Calculated properties

[GGA-PBE] monoclinic Pt₃Ni₅Si₈ [No. 6], Mn-on-Ni substitution (site 5 of 5), substitution level 1/10: average DOS within approximately ±0.4 eV of the Fermi level = 0.312 states/eV per atom
[GGA-PBE] monoclinic MgV₂O₆ [No. 12]: computed energy band gap = 2.6 eV
[GGA-PBEsol] GdSb, (001) film, roughly 9 angstroms thick (remark: doubtful): average DOS within approximately ±0.2 eV of the Fermi level = 0.170 states/eV per atom, spin polarization around the Fermi energy = 29.60 %
[GGA-PBE] Ag, (0001) film, approx. thickness 7 Å, Au instead of the outermost Ag: avg. NN distance rNN = 2.917 Å, distance between the outermost atomic planes = 4.796 Å, shortest interatomic distance between a substituted site and the remainder of the film = 2.930 Å
[GGA-PBEsol] InSb₃Se₃TeS₂, sheet: cell length a = 3.961 Å, cell length b = 6.930 Å, avg. NN distance rNN = 2.718 Å, distance between the outermost atomic planes = 6.914 Å, average distance between Te and its 3 nearest neighbours = 3.023 Å, average distance between S and its 3 nearest neighbours = 2.730 Å
[LDA] trigonal Te [P3121], (0001) surface, 11.9 Å film (remark: doubtful): computed minimum direct energy gap = 0.670 eV [expt.: bulk Te (P3121): band gap 0.34 eV (crystalline Te)]
[HSE06@PBE] beta-GaSe [No. 194], sheet, 3 layers thick: computed minimum direct energy gap = 1.996 eV [expt.: bulk GaSe (P63/mmc): smallest direct gap 1.97 eV (powder, diffuse reflectance)]
[r²SCAN] SnSiO4 [P21212], (010) surface, 7.4 Å film: CBM depth below vacuum = 5.0 eV
[SevenNet-l3i5 (machine-learned potential)] YSc4Al2InN8 [Pm]: V/N = 11 A^3/atom
[PBE+D3(BJ)] trigonal GeSSe [No. 164], neutral S on the Ge site (next to 6 Se), simulation box of 54 atoms: average DOS within approximately ±0.4 eV of the Fermi level = 0.203 states/eV per atom
[GGA-PBEsol] tetragonal AgBiOTe(100) slab [No. 129], 6.1 Å thick film: computed energy band gap = 0.0 eV
[LDA] HfTaNbC3 [P3m1], neutral Hf-on-Nb antisite, 24-atom cell, from the pure elements (remark: doubtful: it includes the strain energy of another functional's geometry): defect formation enthalpy ΔHf = -1.0 eV